Simulation summary

r²SCAN+rVV10 run on CuCoO2(OH)2 (Pmc21) (remark: the magnetic order is undecided) finished: largest local moment = 0.93 μB, saturation magnetisation μ_0M_s = 0.39 T, abs(P(EF)) = 16 %, energy gain of the FM state over the most stable alternative spin configuration = 1 meV per magnetic atom
r²SCAN+U+rVV10 run on Br4F2TiV (P2/c) (remark: the magnetic order is undecided) finished: largest local moment = 1.55 μB, saturation magnetisation μ_0M_s = 0.19 T, energy gain of the FM state over the most stable alternative spin configuration = 0.2 meV per magnetic atom
r²SCAN run on H3YYb (Fd-3m) finished: largest local moment = 0.25 μB, saturation magnetisation μ_0M_s = 0.16 T, abs(P(EF)) = 63 %, energy gain of the FM state over the most stable alternative spin configuration = 13.8 meV per magnetic atom
r²SCAN+U run on FOV (P42/m) finished: largest local moment = 1.53 μB, saturation magnetisation μ_0M_s = 0.71 T, energy gain of the FM state over the most stable alternative spin configuration = 2 meV per magnetic atom
r²SCAN+U run on Pb2CoTeO6 (R-3) finished: largest local moment = 2.63 μB, saturation magnetisation μ_0M_s = 0.00 T, energy gain of the FM state over the most stable alternative spin configuration = -14 meV per magnetic atom [measured: Pb2CoTeO6 (P21/c): ordered moment = 2.43 μB (for Co, at 5 K, by neutron diffraction, on a powder)]
r²SCAN run on Cr3GeC (Cmcm) finished: largest local moment = 1.99 μB, saturation magnetisation μ_0M_s = 0.00 T, abs(P(EF)) = 0.0 %, energy gain of the FM state over the most stable alternative spin configuration = -115 meV per magnetic atom
r²SCAN run on Fe3O8V2 (R-3m) finished: largest local moment = 3.50 μB, saturation magnetisation μ_0M_s = 0.98 T, abs(P(EF)) = 100 %, energy gain of the FM state over the most stable alternative spin configuration = 22 meV per magnetic atom
r²SCAN run on Al4Ce (I4/mmm) finished: largest local moment = 0.97 μB, saturation magnetisation μ_0M_s = 0.12 T, abs(P(EF)) = 32 %
r²SCAN run on BaCo2O6Sr (P4/mmm) finished: largest local moment = 2.29 μB, saturation magnetisation μ_0M_s = 0.62 T, abs(P(EF)) = 60 %, energy gain of the FM state over the most stable alternative spin configuration = 13 meV per magnetic atom
r²SCAN run on Cu3ZnAsO8 (R3m) finished: largest local moment = 0.97 μB, saturation magnetisation μ_0M_s = 0.00 T, energy gain of the FM state over the most stable alternative spin configuration = -23 meV per magnetic atom
r²SCAN run on CoIn2Ni5 (Amm2) finished: largest local moment = 1.78 μB, saturation magnetisation μ_0M_s = 0.00 T, abs(P(EF)) = 0.0 %, energy gain of the FM state over the most stable alternative spin configuration = -97 meV per magnetic atom
r²SCAN run on Fe2Ni2PSi (P21/m) finished: largest local moment = 1.92 μB, saturation magnetisation μ_0M_s = 0.00 T, abs(P(EF)) = 3 %, energy gain of the FM state over the most stable alternative spin configuration = -26 meV per magnetic atom
r²SCAN+U run on CoCrFe2O6 (R32) finished: largest local moment = 3.90 μB, saturation magnetisation μ_0M_s = 0.00 T, energy gain of the FM state over the most stable alternative spin configuration = -163 meV per magnetic atom
r²SCAN+U run on K6Mn7O18Sb3 (P-1) finished: largest local moment = 4.23 μB, saturation magnetisation μ_0M_s = 0.00 T, energy gain of the FM state over the most stable alternative spin configuration = -26.3 meV per magnetic atom
r²SCAN run on CaO4 (C2/m) (remark: the magnetic order is undecided) finished: largest local moment = 0.34 μB, saturation magnetisation μ_0M_s = 0.36 T, abs(P(EF)) = 100 %, energy gain of the FM state over the most stable alternative spin configuration = 1 meV per magnetic atom
r²SCAN+rVV10 run on BrGdH (R-3m) finished: largest local moment = 6.90 μB, saturation magnetisation μ_0M_s = 0.00 T, abs(P(EF)) = 0.0 %, energy gain of the FM state over the most stable alternative spin configuration = -30 meV per magnetic atom
r²SCAN run on CuK2O3 (Cmc21) finished: largest local moment = 1.05 μB, saturation magnetisation μ_0M_s = 0.32 T
r²SCAN+U run on Mg3Mn2VO6 (C2) finished: largest local moment = 4.20 μB, saturation magnetisation μ_0M_s = 0.68 T, energy gain of the FM state over the most stable alternative spin configuration = -110 meV per magnetic atom
r²SCAN+rVV10 run on Cu3Ge2Mn (P4mm) finished: largest local moment = 3.60 μB, saturation magnetisation μ_0M_s = 0.50 T, abs(P(EF)) = 12 %, energy gain of the FM state over the most stable alternative spin configuration = 15 meV per magnetic atom
r²SCAN+U run on Ca3Co5O10 (P1) (remark: the magnetic order is undecided) finished: largest local moment = 0.88 μB, saturation magnetisation μ_0M_s = 0.06 T, energy gain of the FM state over the most stable alternative spin configuration = 0.0 meV per magnetic atom
r²SCAN+U run on Ag4Fe5O10 (P-1) (remark: the magnetic order is undecided) finished: largest local moment = 3.93 μB, saturation magnetisation μ_0M_s = 0.23 T, abs(P(EF)) = 13 %, energy gain of the FM state over the most stable alternative spin configuration = -13 meV per magnetic atom
r²SCAN run on Co5P3Y (Pnma) (remark: the magnetic order is undecided) finished: largest local moment = 1.42 μB, saturation magnetisation μ_0M_s = 0.00 T, abs(P(EF)) = 0.0 %, energy gain of the FM state over the most stable alternative spin configuration = -7 meV per magnetic atom
r²SCAN run on BiTi3 (Pm-3n) finished: largest local moment = 0.62 μB, saturation magnetisation μ_0M_s = 0.41 T, abs(P(EF)) = 2 %, energy gain of the FM state over the most stable alternative spin configuration = 19 meV per magnetic atom
r²SCAN run on CuO2V (P63/mmc) (remark: the magnetic order is undecided) finished: largest local moment = 1.47 μB, saturation magnetisation μ_0M_s = 0.00 T